DFT results

With DFT (PBEsol), we obtain for cubic Ba₂InAsO₆ (Fm3̄m) (remark: doubtful: the gap is so narrow that the bands may be crossed or inverted) a calculated smallest direct gap of 0.036 eV.
Calculations on rhombohedral Mg₂CdZn₂S₅ (R3m) with DFT (PBEsol) yield a calculated smallest direct gap of 1.883 eV.
Calculations on rhombohedral ZrSi₂N₄ (R3m) (constrained to the ZrGe₂N₄ lattice) with HSE06 hybrid DFT yield a calculated smallest direct gap of 2.890 eV.
With HSE06 hybrid DFT, we obtain for orthorhombic Hg₃MoN₄ (Pmn2₁) a calculated smallest direct gap of 1.336 eV.
With GW (G₀W₀@LDA), we obtain for monoclinic Mg₂Si₂P₃As (C2) a calculated smallest direct gap of 1.867 eV.
Calculations on monoclinic In₅Al₃P₈ (Cm) with DFT-LDA yield a calculated smallest direct gap of 1.163 eV.
Calculations on orthorhombic CaHN (Pnma) with DD-r2SCANH yield a calculated smallest direct gap of 4.351 eV.
Calculations on monoclinic Zn₃BiI₃ (Pm) with HSE06 hybrid DFT yield a calculated smallest direct gap of 0.992 eV.
Calculations on rhombohedral Mg₂Cd₂S₃Se (R3m) with TPSSh yield a calculated smallest direct gap of 2.129 eV.
With PBE0-1/3, we obtain for orthorhombic Cd₂OSe (Pnma) (constrained to the Cd₂OS lattice) a calculated smallest direct gap of 1.645 eV.
Calculations on orthorhombic Sr₄SbCl₅ (Immm) with GW (G₀W₀@r2SCAN) yield a calculated smallest direct gap of 2.884 eV.
Calculations on ZnIn2TiO6 (R3) (-1.5% uniaxial strain along [0001]) with r2SCAN meta-GGA yield a calculated smallest direct gap of 3.172 eV.
With r2SCAN+SOC, we obtain for triclinic CdAgGaSe₂S (P1) a calculated smallest direct gap of 0.534 eV.
Calculations on cubic LaGaF₆ (Fm3̄m) with BLYP yield a calculated smallest direct gap of 6.422 eV.
With HSE06 hybrid DFT, we obtain for rhombohedral InAl₃PSb₃ (R3m) ([112̄0] axis strained uniaxially by -3%) a calculated smallest direct gap of 0.887 eV, an energy relative to the unstrained cell of 7.391 meV/atom and a uniaxial stress, positive in tension of -2.812 GPa.
Calculations on MgZn5S3Se3 (P3m1) with DFT-LDA yield a calculated smallest direct gap of 1.454 eV.
With DFT (PBEsol), we obtain for tetragonal Li₅PS (P4/mmm) a calculated smallest direct gap of 2.007 eV.
With vdW-DF-cx, we obtain for monoclinic Sn₂PtS₄Se₂ (C2/m) (+1% equibiaxial strain in (100), other strain components zero) a calculated smallest direct gap of 1.139 eV.
Calculations on trigonal NaInSnF₆ (P312) with HSE06 hybrid DFT yield a calculated smallest direct gap of 4.639 eV, a hole mass (harmonic mean over directions) of 1.681 m_e, a shear modulus (Hill average) of 7.39 GPa, a Young's modulus (Hill average) of 19.82 GPa, an elastic constant C11 of 38.69 GPa and an elastic constant C12 of 22.77 GPa.
Calculations on tetragonal AgCuCdSiTe₄ (I4̄) (-1% isotropic strain within the (110) plane) with r2SCAN+SOC yield a calculated smallest direct gap of 0.439 eV.
With HSE06 hybrid DFT, we obtain for trigonal Pb₅ZnS₆ (P3̄m1) (constrained to the Pb₅CdS₆ lattice) a calculated smallest direct gap of 0.947 eV.
With M08-HX, we obtain for trigonal Cd₄Hg₂STe₅ (P3m1) (-1% isotropic strain within the (0001) plane) a calculated smallest direct gap of 2.432 eV.
Calculations on monoclinic Na₂LuScSeS₃ (Pm) with HSE06 hybrid DFT yield a calculated smallest direct gap of 2.711 eV.
In experiments on Cd0.2Zn0.8Se (alloy, zincblende, F-43m), the band gap is 2.37 eV (film, 300 K, spectroscopic ellipsometry). With HSE06 hybrid DFT, we obtain for rhombohedral CdZn₄Se₅ (R3m) (-0.75% isotropic strain within the (0001) plane) a calculated smallest direct gap of 1.882 eV, an energy relative to the unstrained cell of 0.987 meV/atom and a mean in-plane stress, positive in tension of -0.879 GPa.